formula	symmetry	method	volume [Å³/atom]	lab value
KCoClF3	P4bm	r2SCAN+rVV10	15	-
Ni4P3S5	R3, No. 146	r2SCAN meta-GGA	14	-
InNbS2	P-6m2	r2SCAN+rVV10	20	-
BiRhLi	F-43m, No. 216	r2SCAN meta-GGA	20	-
Pt2Ge	I4/mmm, No. 139	r2SCAN+rVV10	16	-
Nb3B2	P4/mbm, No. 127	r2SCAN meta-GGA	13	-
Pd3Cs2S4	Fmmm, No. 69	r2SCAN meta-GGA	27	Pd3Cs2S4 (C2/m): volume 25.94 Å³/atom (diffraction)
AlNiNb	F-43m, No. 216	r2SCAN meta-GGA	16	-
Ta4Sn4BaO15	Cm, No. 8	r2SCAN meta-GGA	16	-
CsSnAs3O6	R3	r2SCAN meta-GGA	24	-
BaMn2Sb2	P-3m1	r2SCAN+rVV10	30	-
cubic Li3Sb	-	HSE06 hybrid DFT	17	volume 17.75 Å³/atom (diffraction)
BiSbO2I2	Cm, No. 8	r2SCAN+rVV10	25	-
AlZnY	P-3m1, No. 164	r2SCAN meta-GGA	21	-
Ru2Mg2SiB	F222, No. 22	r2SCAN meta-GGA	15	-
Ta2Si3Te	Cmcm, No. 63	r2SCAN+rVV10	18	-
CuAuBe2	P4/mmm	r2SCAN meta-GGA	11	-
SrN2	I4/mmm	r2SCAN meta-GGA	15	-
Al2Cs2As2O7	Imm2, No. 44	r2SCAN meta-GGA	19	-
Cs2TeBr6	P-3m1	r2SCAN+rVV10	36	Cs2TeBr6 (Fm-3m): volume 35.71 Å³/atom (diffraction)
TaBi2O5F	Pca2_1, No. 29	r2SCAN meta-GGA	14	-
yellow-phase CsSnI3	Pnma	r2SCAN+rVV10	43	volume 43.59 Å³/atom (300 K, diffraction)
Au2K4O	I4/mmm, No. 139	r2SCAN meta-GGA	32	-
BiHgRb	P6_3/mmc, No. 194	r2SCAN+rVV10	38	-
ScZrPt2	Fm-3m	r2SCAN meta-GGA	18	-
TiBeSr2O5	Imma, No. 74	r2SCAN meta-GGA	12	-
CsGe2Br5	P2_1/m, No. 11	HSE06+D3	33	-
Y2P	R-3m, No. 166	r2SCAN+rVV10	27	-
FeMoP	Pnma, No. 62	r2SCAN meta-GGA	12	-
Al2Ga2Na	I4/mmm, No. 139	DFT-LDA	19	-
Y2GeI2	R-3m, No. 166	rev-vdW-DF2	32	-
ZnOs2Mo	Fm-3m, No. 225	r2SCAN meta-GGA	14	-